DFT results

Compound, Space group, Case, Theory, Remark, Computed electronic band gap [eV], experiment
YNbO₄, No. 65, -, HSE, -, 3.88, YNbO4 (C2/c): optical gap 4.3 eV (luminescence excitation spectrum)
half-Heusler NbRuSb, No. 216, biaxially strained by -2.4% in the (001) plane, r²SCAN, -, 0.44, -
TiSnTaSe6, P3m1, -, HSE, -, 0.00, -
Heusler MnCo₂Sn, -, -1.5% uniaxial deformation along [110], GGA-PBEsol, -, 0.00, -
GeSi₇, No. 156, -, GGA-PBEsol, -, 0.25, -
PdTeBr₂, No. 11, -, HSE06+D3(BJ), -, 0.68, -
Cd₂MnS₃, No. 186, "(11-20) in-plane biaxial strain of +3%, no out-of-plane cell relaxation", WC, not the ground state, 0.49, -
MgZn₂S₃, No. 119, "+0.75% shear, axes [001] and [110]", HSE, -, 3.66, -
Cs₂Ga₂As₂O, No. 12, "+6.75% shear, axes [100] and [010]", PBE0, -, 2.28, -
InAl₄P₅, No. 44, "+6.75% shear, axes [100] and [001]", HSE, -, 1.86, -
BiAlF₆, No. 148, external pressure of 8 GPa, vdW-DF3-opt2, -, 5.21, -
Hf₂ZnCu, No. 123, -, LDA+SOC, -, 0.00, -
Nb₃Te₂, No. 139, biaxially strained by +1% in the (001) plane, rVV10, -, 0.00, -
Cd₃ZnO₄, No. 6, "+3.6% shear, axes [001] and [010]", optB88-vdW, -, 0.00, "unstrained Cd3ZnO4 (alloy, Fm-3m): optical gap 2.8 eV"
alpha-TeO₂, No. 92, "(110) in-plane biaxial strain of -3%, no out-of-plane cell relaxation", GGA-PBEsol, -, 2.60, "TeO2 (P41212): optical gap 3.69 eV (from a Tauc plot for an indirect gap, at room temperature, by diffuse reflectance, on a powder)"
RbTl2InBr4, P2/m, -, GGA-PBEsol, -, 1.72, -
BiMoN₃, No. 63, biaxially strained by -2% in the (001) plane, GGA-PBEsol, doubtful: the gap is so narrow that the bands may be crossed or inverted, 0.13, -
RbZnAuS₂, No. 67, -, RS-DDH, -, 3.29, -
In₂Al₃P₂Sb₃, No. 160, -, HSE, -, 0.19, -
Ba₂SeH₂, No. 164, -, PBE0-1/3, -, 4.13, -
La₃CuSnSe₇, No. 173, -4.5% axial strain along [11-20] at fixed cross-section, RS-DDH, -, 2.02, -
Sc₃GaN₄, No. 47, biaxially strained by +2.4% in the (010) plane, revTPSS, -, 0.48, -
InGaS₃, No. 36, "(010) in-plane biaxial strain of +1.5%, no out-of-plane cell relaxation", r2SCAN+rVV10, -, 2.07, unstrained InGaS3 (P61): band gap 2.73 eV (imaging spectroscopic ellipsometry)
TiO3, P63/mmc, -, PBEsol+SOC, -, 0.00, -
In5Ga2P3Bi4, R3m, -, r²SCAN, -, 0.00, -
ZrSnO₄, No. 119, -, SCAN0, -, 5.99, -
Ag4OSe, P4mm, -, HSEsol, -, 1.77, -
SrSnZnSb₂, No. 36, lattice parameters set to BaSnZnSb₂ values, HSE03, -, 0.00, -
YAgSe₂, No. 5, -, vdW-DF-cx, -, 0.97, -
BaAgIn₂Ge, No. 44, -, r²SCAN, doubtful: it relaxed to a cell whose proportions differ from the given one's by over 8%, 0.00, -
Zr4AlAsN2, P-6m2, on the lattice of Ti4AlAsN2, AM05, -, 0.00, -
YInF₄, No. 15, -, GGA-PBEsol, -, 2.76, -